Crystal & Symmetry & Case & experiment & Method & Remark & Cell volume per atom [A^3/atom] \\
\hline
monoclinic Ca$_2$SnGeS$_4$ & P2/m, #10 & - & - & DFT (PBEsol) & - & 22.3 \\
monoclinic VF$_2$Cl$_2$ & P2/c, #13 & pressure: 4.5 GPa & - & r2SCAN+D3(BJ) & - & 15.9 \\
monoclinic TiMo$_2$CN$_2$ & Cm, #8 & - & - & SevenNet-l3i5 (machine-learned potential) & - & 10.2 \\
tetragonal ordered In$_{0.5}$Al$_{0.5}$P & I$\bar{4}$2d, #122 & - & - & BLYP & - & 24.4 \\
rhombohedral Cd$_2$Mg$_3$S$_3$Se$_2$ & R3m, #160 & - & - & HSE06 hybrid DFT & - & 25.2 \\
orthorhombic NaInSeTe & I2$_1$2$_1$2$_1$, #24 & - & - & DFT (PBEsol) & - & 33.2 \\
trigonal Ta$_2$W$_3$Ru$_4$ & P$\bar{3}$m1, #164 & - & - & AM05 & - & 15.1 \\
tetragonal MgHgC$_4$N$_4$S$_4$ & I$\bar{4}$, #82 & - & - & TM & doubtful: it relaxed to a cell whose proportions differ from the given one's by over 8% & 18.1 \\
monoclinic Ga$_2$AlB$_2$N$_5$ & Cm, #8 & - & - & DFT (PBEsol) & - & 8.8 \\
tetragonal Zn$_3$SSe$_2$ & I$\bar{4}$m2, #119 & - & - & Stillinger-Weber (force field) & - & 21.9 \\
ZrTiMoN3 & P312 & - & - & mBEEF & - & 10.6 \\
hexagonal HfTaNi$_6$ & P$\bar{6}$m2, #187 & - & - & r2SCAN meta-GGA & - & 12.3 \\
tetragonal In$_2$Al$_2$AsP$_3$ & P$\bar{4}$m2, #115 & - & - & PET-OMAD-S (machine-learned potential) & - & 23.4 \\
monoclinic Pd$_4$Ge & P2/m, #10 & - & - & BEEF-vdW & - & 16.7 \\
rhombohedral Cd$_2$InBiO$_6$ & R3, #146 & - & - & PBE0+SOC & - & 13.2 \\
tetragonal Ba$_2$Ga & I4/mmm, #139 & - & - & PET-MAD-S 1.6 (machine-learned potential) & - & 43.3 \\
orthorhombic CsAuCdTe$_2$ & Cmme, #67 & - & - & DFT (PBEsol) & - & 35.3 \\
trigonal Cu$_2$Al & P$\bar{3}$m1, #164 & - & - & r2SCAN meta-GGA & - & 12.3 \\
orthorhombic MgZnSeTe & I2$_1$2$_1$2$_1$, #24 & pressure: 8 GPa & - & PET-OMAD-S (machine-learned potential) & - & 23.9 \\
orthorhombic Fr$_3$CsPt$_2$H$_4$ & Amm2, #38 & - & - & r2SCAN+SOC & - & 27.3 \\
La5AgS8 & F-43m & - & - & r2SCAN meta-GGA & - & 30.4 \\
orthorhombic AgNCO & Cmcm, #63 & (100) biaxial strain, ε = -1% & - & DFT-LDA & doubtful: it relaxed to a cell whose proportions differ from the given one's by over 8% & 13.3 \\
orthorhombic TaTi$_3$Au$_2$ & Amm2, #38 & - & - & HISS & - & 17.0 \\
Mg8SeSTe6 & Pm & - & - & PET-OMat-S (machine-learned potential) & - & 31.8 \\
hexagonal ScTi$_5$ & P$\bar{6}$2m, #189 & - & - & HSE03 & - & 18.2 \\
Ge4SSeTe2 & R3m & at 3 GPa & - & r2SCAN meta-GGA & - & 23.2 \\
rhombohedral germanium telluride & - & uniaxially strained by +1% along [11$\bar{2}$0] & unstrained GeTe (Fm-3m): volume = 26.81 Å³/atom (diffraction) & WC & - & 26.3 \\
hexagonal Sc$_3$Si$_5$ & P$\bar{6}$2m, #189 & - & - & DFT (PBEsol) & - & 16.3 \\
trigonal Sb$_2$GaN$_2$As & P3m1, #156 & - & - & PET-OMat-S (machine-learned potential) & - & 19.5 \\
Al4GaInP6 & P3m1 & (0001)-plane biaxial strain: -3% & - & GFN1-xTB (tight binding) & - & 21.4 \\
rhombohedral Pb$_3$Sn$_2$S$_2$Se$_3$ & R3m, #160 & (11$\bar{2}$0) biaxial strain, ε = -1% & - & r2SCAN+rVV10 & - & 26.7 \\
Ta2NbN3 & P-62c & - & - & DFT-LDA & - & 11.2 \\